AuCu3-type YSn3 (space group Pm-3m, #221)
functional: GGA-PBE
Fermi-surface average of vF: 7.198 10⁵ m/s

orthorhombic MgGeN2 (space group Pna2_1, #33), (100)-oriented surface, film thickness 5.5 Å
functional: SevenNet-0 (machine-learned potential)
surface energy γ: 1.46 J/m²

orthorhombic Ti2CN (space group Pmmn, #59), (010)-oriented surface, film thickness 6.4 Å
functional: GGA-PBEsol
average nearest-neighbour interatomic distance: 2.072 Å
film thickness t from the outermost nuclear positions: 4.353 Å
shortest nearest-neighbor distance: 2.003 Å

Sc3InGa2N6 (space group P3m1), neutral Sc-on-In antisite, 48-atom cell
functional: B3LYP
calculated largest energy gap near the Fermi level: 2.624 eV
calculated energy of the lowest unoccupied state relative to the highest occupied state: 2.624 eV

trigonal MgCd2PAs (space group P3m1, #156), (11-20)-oriented surface, film thickness 6.3 Å
functional: HSE06@PBE
calculated smallest direct gap: 0.584 eV

magnesiochromite (MgCr2O4), Mn substituting for Cr, with 25% manganese
functional: mBJ
remark: not the ground state
calculated largest energy gap near the Fermi level: 1.622 eV
calculated energy of the lowest unoccupied state relative to the highest occupied state: 1.622 eV
measured: MgCr2O4 (Fd-3m): optical gap = 1.95 eV (nanostructure, diffuse reflectance)

orthorhombic ZrTiN (space group Pmn2_1, #31), (100)-oriented surface, film thickness 7.9 Å
functional: GGA-PBE
DOS near EF (about ±0.2 eV): 0.866 states/eV per atom

ZrTiS3Se (space group P3m1), As substituting for S (site 2 of 3), 1 in 12
functional: rev-vdW-DF2
substitution energy E_sub: 2.40 eV

WMoTe4 (space group Pmn21)
functional: optB86b-vdW
DOS near EF (about ±0.4 eV): 0.336 states/eV per atom

cubic V6GeSi (space group Pm-3, #200), neutral Si vacancy, calculated in a cell of 32 atoms
functional: PW91
DOS near EF (about ±0.4 eV): 1.262 states/eV per atom

monoclinic HfO2 (space group P2_1/c, #14), (001)-oriented surface, film thickness 5.2 Å
functional: DFT-LDA
remark: doubtful: it includes the strain energy of another functional's geometry
surface energy γ: 1.72 J/m²

tetragonal NbP (space group I4_1md, #109), neutral P on the Nb site, calculated in a cell of 36 atoms
functional: rSCAN
calculated energy of the lowest unoccupied state relative to the highest occupied state: 0.000 eV

TiSe2, two-dimensional structure, at an in-plane biaxial strain of +3%
functional: GGA-PBEsol
DOS near EF (about ±0.4 eV): 0.260 states/eV per atom

hexagonal WCr2P3 (space group P-6m2, #187), (11-20)-oriented surface, film thickness 9.3 Å
functional: GGA-PBE
remark: doubtful
DOS near EF (about ±0.2 eV): 1.080 states/eV per atom

monoclinic RuCoSi2 (space group P2_1, #4), (100)-oriented surface, film thickness 4.6 Å
functional: GGA-PBE
average nearest-neighbour interatomic distance: 2.327 Å
film thickness t from the outermost nuclear positions: 3.356 Å
shortest nearest-neighbor distance: 2.316 Å

orthorhombic GeSi3C3Sn (space group Pmm2, #25)
functional: DFT-LDA
enthalpy of formation: 0.27 eV/atom

trigonal Mg3Cd3S3Te2Se (space group P31m, #157), (10-10)-oriented surface, film thickness 13.0 Å
functional: RPBE
electron affinity: 3.74 eV

TaNb2MoAl12 (space group Pmmm), neutral Al vacancy (site 3 of 6), 32-atom cell, from the pure elements
functional: GGA-PBEsol
energy of formation: 1.89 eV

monoclinic GeSi2C2Sn (space group Cm, #8), neutral Ge vacancy, 36-atom host supercell, chemical potentials taken from the elemental phases
functional: PET-MAD-S 1.6 (machine-learned potential)
energy of formation: 1.11 eV

SnPtS4 (space group P2/m)
functional: GGA-PBE
calculated smallest direct gap: 1.043 eV

triclinic Al2AsSb (space group P1, #1), Se substituting for As (site 3 of 3), on 1 of 6 sublattice sites
functional: GGA-PBE
lattice constant a: 4.270 Å
lattice constant b: 7.346 Å
c-axis lattice parameter: 11.15 Å
mean distance between the dopant and its 4 nearest neighbours: 2.649 Å
ΔV/V (per-atom volumes): 0.988 %

fcc Ca (space group Fm-3m, #225)
functional: DFT-LDA
atomic volume: 37.7 Å^3/atom
measured: volume = 43.63 Å³/atom (299 K, diffraction)

trigonal Al6SbAs5 (space group P31m, #157), (10-10)-oriented surface, film thickness 6.1 Å
functional: GGA-PBEsol
ionisation energy: 5.28 eV

NaCl-type ThS
functional: r²SCAN
remark: doubtful
Fermi-surface average of vF: 5.333 10⁵ m/s